DFT results

r²SCAN+D3(BJ) predicts that CaO6SeZn2 (R3, #146) has a calculated smallest direct gap of 2.506 eV.
r²SCAN+rVV10 gives Fe3Ni3SbAs2 (P-62m) (remark: not the ground state) a calculated band gap of 0.00 eV.
rVV10 gives Hf2Se3Te (Cm, #8) (pressurized to 4 GPa) a density of states within about 0.2 eV of the Fermi level of 0.141 states/eV per atom.
r²SCAN+D3(BJ) predicts that N2OS3 (Cc, #9) (pressurized to 4 GPa) has a longest distance from N to its first shell of neighbours of 1.628 Å and a change in volume of -16.66 %.
HSE06+D3(BJ) predicts that BrClNb (P3m1, #156) (remark: doubtful: the cells may be in different spin or electronic states, so their differences needn't come from the stated change) has a volume of 19.8 Å³/atom.
DFT (PBEsol) gives Ti6InGa (P-6m2) (on the lattice of Ti6InBi) a lowest optical phonon at the zone centre (negative if imaginary) of 101.5 cm⁻¹.
SevenNet-0 (machine-learned potential) predicts that CdHgZn2O4 (R3m) has a shear modulus (Hill average) of 16.18 GPa, a Young's modulus (Hill average) of 46.08 GPa, an elastic constant C11 of 119.7 GPa, an elastic constant C12 of 85.40 GPa, an elastic constant C13 of 80.63 GPa and an elastic constant C33 of 187.6 GPa.
DFT (LDA) predicts that Ge4Ni2TiZr (P4mm, #99) (pressurized to 20 GPa) has a density of states within about 0.2 eV of the Fermi level of 0.611 states/eV per atom.
DFT (r2SCAN) predicts that MnP-type PdSi (Pnma) (-2.4% uniaxial strain along [001]) has a volume of 14.7 Å³/atom. In the lab, unstrained PdSi (Pnma) shows a volume of 14.51 Å³/atom (diffraction).
DFT (r2SCAN) predicts that O8P2SrZr (C2/m, #12) has a volume of 14.0 Å³/atom.
DFT (PBEsol) predicts that InPd (P63/mmc) (on the lattice of InCu) has a density of states within about 0.2 eV of the Fermi level of 0.354 states/eV per atom and a mean Fermi velocity of 9.061 10⁵ m/s.
DFT (PBEsol) gives AgMgZn4 (P-6) a volume of 15.2 Å³/atom.
DFT (r2SCAN) predicts that Cl5Fr2NbSe (I4mm, #107) has a lowest optical phonon at the zone centre (negative if imaginary) of 35.12 cm⁻¹, a mean electronic relative permittivity of 3.216, a long-wavelength refractive index (mean over directions) of 1.793 and a birefringence (extraordinary less ordinary index) of 0.087.
hybrid DFT (HSE06) predicts that AgSeO3 (P21/m) (on the lattice of AgTeO3) has a calculated band gap of 2.18 eV.
PET-OMat-S (machine-learned potential) predicts that BiCu2In (Pmmn, #59) has a formation energy of 0.08 eV/atom.
rMS-RPBEl gives GaAl3PN2As (Pm) an energy of mixing from GaAl3N3As and GaAl3P3As in the Pm structure of 10.44 meV/atom.
hybrid DFT (HSE06) gives Hg2Mg2SSeTe2 (Cmm2, #35) (keeping the Cd2Hg2SSeTe2 lattice) a calculated smallest direct gap of 1.132 eV.
hybrid DFT (HSE06) predicts that Ge2Si2TaW (C2/m, #12) has a formation energy of -0.22 eV/atom.
PET-OMAD-S (machine-learned potential) predicts that IrPTi (F-43m, #216) has a volume of 15.8 Å³/atom.
hybrid DFT (HSE06) predicts that Cd2MgS3 (Immm, #71) (strained +1.5% in shear between [010] and [001]) has a calculated band gap of 1.64 eV.
sX-LDA predicts that ScAlGe (P-62m) has a calculated band gap of 0.00 eV.
rMS-RPBEl gives indium(III) phosphide (InP) (Cmc21, #36) a volume of 26.3 Å³/atom. Experimentally, InP (F-43m) has a volume of 25.03 Å³/atom (diffraction).
DFT (r2SCAN) gives CuW (P63/mmc, #194) a volume of 15.0 Å³/atom.
DFT (PBEsol) predicts that Na2YSbO4 (P2/m) (remark: without LO-TO splitting) has a highest zone-center phonon of 474 cm-1.